Computed values

compound, symmetry, case, method, remark, result, experiment
Ag16S16Sn7TcTe8, Fmm2, -, r2SCAN+rVV10, -, magnetic moment per atom 0.00 μB/atom, -
AgCuSiTe4Zn, I-4, -, HSE06+D3, -, V/N 27.0 Å^3/atom, -
IrAl3, P63/mmc, (10-11) surface, DFT-r2SCAN, -, E_vac − EF 4.25 eV, -
C4SnTi3(111) surface, Pm-3m, -, DFT-r2SCAN, -, surface energy per unit area 1.44 J/m2, -
MnPd3, P4/mmm, -, DFT-r2SCAN, -, maximum atomic magnetic moment μ_max 4.05 Bohr magnetons; saturation magnetisation μ_0M_s 0.00 T; magnitude of the spin polarization at the Fermi level 0.00 %; FM stabilisation energy against the most favourable competing order -179 meV per magnetic atom, "MnPd3 (I4/mmm): ordered moment = 4 μB (powder, for Mn, neutron diffraction)"
Co3GaZr2, P6_3/mmc, -, DFT-r2SCAN, -, ΔHf -0.35 eV per atom, -
Ca4Al2Si2O11, C2, -, DFT-r2SCAN, -, magnetic moment per atom 0.00 μB/atom, -
Sc10Se19, P4_2/n, -, DFT-HSE06, -, calculated band gap 0.38 eV, -
MgTa2O6, P42/mnm, -, DFT-r2SCAN, -, density 7.81 g/cm³; energy above the lowest-energy combination of other phases 6 meV atom⁻¹; cohesive energy (E_coh) 6.99 eV per atom, -
MgAgSb, F-43m, (100) surface, DFT-r2SCAN, "on (100), O next to Ag and Mg, H to Sb", final-state energy for H2O dissociation onto adjacent sites (r2SCAN) -0.34 eV, -
orthorhombic perovskite O3SrZr(101) surface, Pnma, slab: large, the study of adsorption in HSE06 (starting from r2SCAN's structures), at this coverage, HSE06 adsorption energy of H 0.39 eV, -
BaNb2O6, Pmma, -, DFT-HSE06, -, V/N 14.0 Å^3/atom, BaNb2O6 (P21/c): volume = 13.86 Å³/atom (diffraction)
chalcopyrite MgSiAs2, I-42d, (110) surface, DFT-r2SCAN, "on (110), with the saddle 0.33 eV below the gas", r²SCAN barrier height Eb for dissociative chemisorption of gaseous NH3 0.00 eV, -
V7W, R-3m, -, DFT-r2SCAN, -, calculated band gap 0.00 eV, -
CLaZn, C2/m, -, DFT-PBEsol, -, ΔHf -0.22 eV per atom, -
CaPtSn, Pnma, -, DFT-r2SCAN, -, ΔHf -1.00 eV per atom, -